Computed values

1. HgZnSSe (P3m1): PET-OMAD-S (machine-learned potential) V/N 24 A^3/atom
2. Ge2Sb2S5 (Cm): MACE-MPA-0 (machine-learned potential) V/N 26 A^3/atom
3. TiSiGe (F222): PBE V/N 15 A^3/atom
4. Ca3WO6 (P21/c): PBEsol V/N 13 A^3/atom [experimental value: volume 12.91 Å³/atom (diffraction)]
5. Zr2TiN3 (P-3m1): PBEsol V/N 11 A^3/atom
6. Hf2TiC3 (P-3m1): PET-MAD-S 1.6 (machine-learned potential) V/N 12 A^3/atom
7. IrNiSi2 (Pmc21): PBE V/N 13 A^3/atom
8. Pt2Si3 (P6_3/mmc): PBE V/N 16 A^3/atom
9. CsRbSr2Cl6 (Amm2): PBE+D3(BJ) V/N 33 A^3/atom
10. Ta3NbC4 (Pm-3m): PET-MAD-S 1.6 (machine-learned potential) V/N 11 A^3/atom
11. InGaN2 (P3m1): MACE-MPA-0 (machine-learned potential) V/N 14 A^3/atom
12. VFe2CoN (Pmmm): MACE-MPA-0 (machine-learned potential) V/N 11 A^3/atom
13. Ba2HfPbO6 (P4/mmm): PBEsol V/N 15 A^3/atom
14. BaLa2HfO6 (P2_1/c): SevenNet-l3i5+D3(BJ) (machine-learned potential) V/N 16 A^3/atom
15. LaAuO2 (R-3m): PBE V/N 20 A^3/atom
16. Sn3PbS4 (Pm-3m): PBEsol V/N 24 A^3/atom